DFT results

crystal	symmetry	method	result	lab value
monoclinic NaFeAmWO6	P21	r2SCAN+U	per-atom electron population of the occupied Fe(3d) states 6.1; Fe 3d-band center vs. VBM (occupied states) -3.70 eV; per-atom electron population of the occupied Am(6d) states 1.1; Am 6d-band center vs. VBM (occupied states) -4.87 eV; per-atom electron population of the occupied Am(5f) states 6.2; Am 5f-band center vs. VBM (occupied states) -0.83 eV	-
TlMgNpBr6	P-31c	r2SCAN+U	opposite-spin valence band edge below the VBM 0.87 eV; CBM offset between the two spin channels 0.75 eV	-
cubic Y3ScO	Pm-3m	r2SCAN	O-site V_zz -0.65 ×10²¹ V/m²; (V_xx − V_yy)/V_zz at the O site 0.00; magnitude of the O quadrupole coupling constant 0.403 MHz; highest O NQR frequency 0.121 MHz	-
monoclinic CaCo2Mn4O12	C2	r2SCAN+U+rVV10	Ca-site V_zz -4.33 ×10²¹ V/m²; (V_xx − V_yy)/V_zz at the Ca site 0.10; magnitude of the Ca quadrupole coupling constant 4.27 MHz; highest Ca NQR frequency 0.915 MHz; Co-site V_zz -2.70 ×10²¹ V/m²; (V_xx − V_yy)/V_zz at the Co site 0.61	-
R1 phase of Au3Zn	-	r2SCAN	unscreened intraband plasma energy 4.83 eV; plasmonic quality factor −ε_1/ε_2 at 633 nm 2.0; fraction of incident sunlight absorbed by an opaque specimen 22 %; T_lum (film thickness 10 nm) 36 %; energy width ΔE of the hyperbolic window 0.00 eV; average interband ε₂ between 800 and 2500 nm 75	-
Rb6AgF8	P-1	r2SCAN	electron DOS effective mass 21 m₀; 300 K effective density of conduction-band states N_C 2.5e+21 cm^-3; energy separation to the next conduction band of the same spin 3.76 eV; spin splitting between the conduction band edges 3.71 eV; hole density-of-states effective mass 22 m₀; N_V (300 K) 2.6e+21 cm^-3	-
C3N3Cl3	C2/c	r2SCAN+rVV10	cell volume per atom 17 Å³/atom	C3N3Cl3 (Pmmn): volume = 21.63 Å³/atom (diffraction)
Ba2La2Se5	Cmce	r2SCAN+rVV10	hole effective mass along b 0.65 m₀; hole mass parallel to the c-axis 0.68 m₀; a-axis hole mass m_h,a 9.5 m₀	-